compound; symmetry; system; method; remark; result; lab value
rhombohedral Al2CS; R3m, #160; -; DFT (PBE); -; lowest optical phonon frequency at Γ (imaginary shown as negative) 149.7 1/cm; -
tetragonal ordered LaAg2Mg0.5Cd0.5; P4/mmm, #123; -; optB88-vdW; -; calculated energy band gap 0.00 eV; -
orthorhombic nickel monosilicide; Pmmn, #59; uniaxially strained by -2.4% along [010]; MACE-MPA-0 (machine-learned potential); doubtful: it relaxed to a cell whose proportions differ from the given one's by over 8%; lowest optical phonon frequency at Γ (imaginary shown as negative) 153.9 1/cm; -
Mg2ClBr3; -; sheet; hybrid DFT (HSE06); -; CBM depth below vacuum 2.23 eV; -
AlB2-type CrB2; P6/mmm; -; AM05; -; "density of states within about 0.2 eV of the Fermi energy 0.785 states/eV per atom; mean Fermi velocity ⟨vF⟩ 2.948 10⁵ m/s; spin polarisation in the vicinity of the Fermi level 30.35 %; highest spin magnetic moment among all atomic sites 0.235 μ_B"; ordered moment 0.5 μB (hexagonal C32 (AlB2-type), single crystal, for Cr, neutron scattering)
hexagonal IrCo7; P-6m2, #187; (0001) in-plane biaxial strain of -1.5%; DFT (PBEsol); -; strain perpendicular to the (0001) plane 0.865 %; -
Ge3C5; P-43m; -; DFT (PBEsol); -; formation enthalpy 0.67 eV per atom; -
InS; R3m; -; PET-OMat-S+D3(BJ) (machine-learned potential); -; "C44 11.11 GPa; ν (Hill average) 0.247"; -